Within LDA, MgS (magnesium monosulfide) (P63mc) (-1% biaxial strain in the (0001) plane) is found to have a calculated electronic band gap of 3.43 eV. Within r2SCAN0, InSc2AlN4 (P2/m) is found to have a calculated electronic band gap of 3.65 eV. Within AM05, YMn3Ta3Ge6 (P6mm) is found to have a calculated electronic band gap of 0.00 eV. ordered Sn0.5Si0.5O2 (P21) was studied in GLLB-SC (remark: doubtful: the k-points may have missed a band edge, or a crossing of bands), where its calculated electronic band gap equals 5.13 eV. Sc5InN6 (C2/m) was studied in revPBE, where its calculated electronic band gap equals 0.70 eV. Experimentally, SiC (P63mc) has a band gap of 3.2 eV (2H). 2H-SiC (P63mc) was studied in GLLB-SC, where its calculated electronic band gap equals 3.83 eV. In experiments on unstrained CuI (F-43m), the band gap is 2.95 eV (298 K). wurtzite cuprous iodide (+0.8% uniaxial strain along [0001]) was studied in B3LYP, where its calculated electronic band gap equals 2.65 eV. Experiment gives AlGaO3 (alloy, R-3c) a band gap of 6.45 eV (film, XPS energy-loss onset). Within GW (G₀W₀@PBEsol), AlGaO3 (R3c) is found to have a calculated electronic band gap of 6.53 eV. YInGa2O6 (P-3m1) was studied in HSE06@PBE, where its calculated electronic band gap equals 3.48 eV. Bi2Sb2S3Te3 (R3m) (+3% biaxial strain in the (001) plane) was studied in PBE+D3(BJ), where its calculated electronic band gap equals 0.31 eV. Experiment gives Ba2ZrTiO6 (alloy, Pm-3m) a band gap of 3.3 eV (diffuse reflectance). Within GGA-PBE, Ba2ZrTiO6 (Pmm2) is found to have a calculated electronic band gap of 2.38 eV. AlNbO4 (aluminum orthoniobate) (Pbcn) (+2.4% biaxial strain in the (001) plane) was studied in GGA-PBEsol, where its calculated electronic band gap equals 2.61 eV. ordered Cs0.75Rb0.25Cl (Cmmm) (+2% biaxial strain in the (001) plane, other dimensions held) was studied in GGA-PBE, where its calculated electronic band gap equals 4.72 eV. Experimentally, GaAs (phase not stated) has a band gap of 1.4 eV (direct, absorption edge). Within HSE06, wurtzite gallium monoarsenide is found to have a calculated electronic band gap of 1.41 eV. Ni2WSn (Fm-3m) was studied in r²SCAN, where its calculated electronic band gap equals 0.00 eV. In the lab, ZrO2 (P21/c) shows a band gap of 5.83 eV (monoclinic, direct). monoclinic ZrO2 (P21/c) was studied in PBE0, where its calculated electronic band gap equals 6.00 eV. Within optB88-vdW, TiSn2Se6 (P-3m1) (remark: doubtful: so small a gap may close between the k-points) is found to have a calculated electronic band gap of 0.07 eV. NbPtSe4 (P2/m) (at 8 GPa) was studied in optB88-vdW, where its calculated electronic band gap equals 0.00 eV. Within GGA-PBEsol, Sc2AlBiO6 (R3) (on the lattice of Sc2TiBiO6) is found to have a calculated electronic band gap of 2.49 eV. Within HSE06@PBE, ordered WS1.25Se0.75 (Pm) (+2% biaxial strain in the (001) plane) is found to have a calculated electronic band gap of 1.11 eV. W2Mo2S3Se5 (P3m1) was studied in HSE06, where its calculated electronic band gap equals 0.90 eV. Within GGA-PBE, a nanosheet of ordered HfSe1.5S0.5 (-0.8% uniaxial strain along a shortest lattice vector) is found to have a calculated electronic band gap of 0.59 eV. MgCd2MnS4 (Pm) (+3.6% shear strain between [100] and [001]) was studied in HSE06, where its calculated electronic band gap equals 2.52 eV. Within HSE06@PBE, BaSrZr2O6 (P4/mmm) is found to have a calculated electronic band gap of 5.06 eV. perovskite sodium trifluorozincate (-3% biaxial strain in the (001) plane) was studied in GGA-PBEsol, where its calculated electronic band gap equals 3.75 eV. Within mBJ, PbB2GeO6 (R-3) (-1% biaxial strain in the (0001) plane) is found to have a calculated electronic band gap of 5.23 eV. Within HSE06@PBE, ordered Cd0.5Zn0.5Te (R3m) (+1% biaxial strain in the (0001) plane) is found to have a calculated electronic band gap of 1.32 eV. Experiment gives In0.25Ga0.75N (alloy, wurtzite, P63mc) a band gap of 2.71 eV (film, spectroscopic ellipsometry). Within HSE06@PBE, InGa3N4 (Pm) (+1% uniaxial strain along [010]) is found to have a calculated electronic band gap of 1.94 eV. As measured, BaTiO3 (Pm-3m) has a band gap of 3.41 eV (thermal gap from high-temperature equilibrium conductivity (above 600 C), conductivity minimum vs PO2). cubic perovskite barium titanium oxide was studied in PBE0, where its calculated electronic band gap equals 3.87 eV. Ti5Ga4 (P63/mcm) was studied in PW91, where its calculated electronic band gap equals 0.00 eV. In experiments on OsSi (cubic, P213), the band gap is 0.34 eV. Within GGA-PBEsol, OsSi (osmium monosilicide) (P63/mmc) (started as NiAs type) is found to have a calculated electronic band gap of 0.00 eV. Within r2SCAN+rVV10, Al4TeSeS2 (P3m1) (+0.75% uniaxial strain along [1-100]) is found to have a calculated electronic band gap of 0.56 eV.